[r2SCAN] In4O6Sr (Cmcm, orthorhombic): polarised reflectance contrast ΔR at 633 nm = 12 points, mean imaginary relative permittivity ε″ due to interband transitions in the 800–2500 nm range = 4.8, spectrally averaged (700–1350 nm) volume-normalised absorption of a small nanosphere in water = 18.2 μm² per μm³, spectrally averaged (400–700 nm) volume-normalised absorption of a small nanosphere in water = 14.8 μm² per μm³
[Boltzmann equation in PET-OMAD, on a structure that the potential relaxed and DFT didn't] IrSbZr (F-43m, cubic), temperature: 300: wave-like tunneling fraction of κL at room temperature from the Boltzmann transport equation with a machine learning potential = 0.41 %, relative weight of the four-phonon channel in the scattering of phonons that carry heat, from MLIP-based Boltzmann transport at room temperature = 6.2 %, MLIP-BTE mean free path Λ50 at 50% thermal conductivity accumulation at room temperature = 46.7 nm, a-axis lattice thermal conductivity at room temperature (BTE, machine-learned potential) = 14.73 W/m-K, MLIP-based phonon thermal conductivity in the b direction at room temperature from Boltzmann transport theory = 14.73 W/m-K, κL along c at room temperature (MLIP-BTE) = 14.73 W/m-K [experiment: thermal conductivity 9.3 W/(m K) (polycrystal, 97% dense, 300 K, laser flash)]
[Boltzmann transport at a constant relaxation time (r²SCAN's bands fitted to HSE06's, with spin-orbit coupling)] Ca3Hg3Sb4 (I-43d), temperature: 300, bands: hse06, doping: 19: Seebeck coefficient at room temperature and a hole concentration of 10¹⁹ cm⁻³ in the constant relaxation time approximation = 322 uV/K, conductivity mass of holes (p = 10¹⁹ cm⁻³, T = 300 K) = 0.54 mₑ, Fermi surface complexity factor at a hole concentration of 10¹⁹ cm⁻³ and 300 K = 3.4, peak thermoelectric power factor (PF) for holes at room temperature with a constant relaxation time of 10 fs = 9.2 μW/(cm K²), doping-optimized p-type power factor along the most favorable axis at room temperature for a 10 fs scattering time = 9.2 μW/(cm K²), p-type power factor anisotropy at room temperature (best-axis peak over worst-axis value at the same doping) = 1.0
[r2SCAN] Ir2MgTi (Fm-3m, cubic): mass density = 13.02 g cm⁻³, E_coh = 6.02 eV per atom
[r2SCAN] CsScSe2 (R-3m, rhombohedral), temperature: 600, doping: 21: Nv*K* at 600 K for a hole density of 10²¹ cm⁻³ = 1.5, peak thermoelectric power factor (PF) for holes at 600 K with a constant relaxation time of 10 fs = 23.4 μW/(cm K²), doping-optimized p-type power factor along the most favorable axis at 600 K for a 10 fs scattering time = 33.2 μW/(cm K²), p-type power factor anisotropy at 600 K (best-axis peak over worst-axis value at the same doping) = 8.1
[r2SCAN] ErHf3Ru4 (Im-3m, cubic): mean atomic volume = 17.2 Å^3/atom
[r2SCAN] B8Hf3SbTi2 (P-6m2, hexagonal): theoretical bandgap energy = 0.00 eV
[r2SCAN] BePtSc (Cmcm, orthorhombic): shear modulus μ = 51 GPa, modulus of elasticity = 137 GPa
[HSE06] CsInTe2 (I-42d, tetragonal): theoretical bandgap energy = 1.83 eV [experiment: CsInTe2 (I4/mcm): band gap 2.16 eV]
[r2SCAN] (10-12) S2Zr3 surface (P63/mmc, hexagonal): γ_surf = 1.78 J/m²
[r2SCAN] LiGeTe2 (P-1), (100) surface: E_vac − E_VBM = 4.68 eV
[r²SCAN+U] BaMoO4 (P21/c): formation enthalpy = -2.60 eV per atom [experiment: BaMoO4 (I41/a): formation enthalpy -370 kcal/mol (298 K)]
[HSE06] GaNaP2Sn (R3m, rhombohedral): theoretical minimum direct band gap = 1.57 eV, mass density = 3.92 g cm⁻³
[r2SCAN] B2GeRe2Sc3 (Fmm2, orthorhombic): theoretical bandgap energy = 0.00 eV
[r2SCAN] NiP4Si3 (Pmn21, orthorhombic): theoretical bandgap energy = 0.46 eV
[r2SCAN] (001) famatinite As4Ga3In surface: γ_surf = 0.86 J/m²